Task: estimate the r2SCAN+rVV10 result for BiSrAs (No. 63).
Answer: average volume per atom 30.0 Å³ per atom

Task: estimate the DFT (r2SCAN) result for Au3RhMg4 (No. 123).
Answer: average volume per atom 16.8 Å³ per atom

Task: estimate the DFT (r2SCAN) result for Ga2Nd (No. 191).
Answer: average volume per atom 22.5 Å³ per atom
Experimentally, it has a volume of 22.55 Å³/atom (diffraction).

Q: What does r2SCAN+U give for FrTlNiF6 (Imma)?
A: The average volume per atom is 17.8 Å³ per atom.

Task: estimate the DFT (r2SCAN) result for Ta6Si5 (No. 72).
Answer: average volume per atom 15.5 Å³ per atom

Task: estimate the r2SCAN+U result for SrZnNiP2O8 (No. 2).
Answer: average volume per atom 11.8 Å³ per atom

Q: What does DFT (r2SCAN) give for SmScGe2O7 (C2)?
A: The average volume per atom is 13.3 Å³ per atom.

Q: What does DFT (r2SCAN) give for Np4AgO12 (No. 2)?
A: The average volume per atom is 16.4 Å³ per atom.

Q: What does DFT (r2SCAN) give for Mg4Ga (Imma)?
A: The average volume per atom is 20.8 Å³ per atom.

Task: estimate the DFT (r2SCAN) result for AlPt6Ta (No. 123).
Answer: average volume per atom 15.2 Å³ per atom

Q: What does DFT (r2SCAN) give for Ag7S5 (No. 12)?
A: The average volume per atom is 19.4 Å³ per atom.

Task: estimate the DFT (r2SCAN) result for CoK2RbH6 (No. 225).
Answer: average volume per atom 14.3 Å³ per atom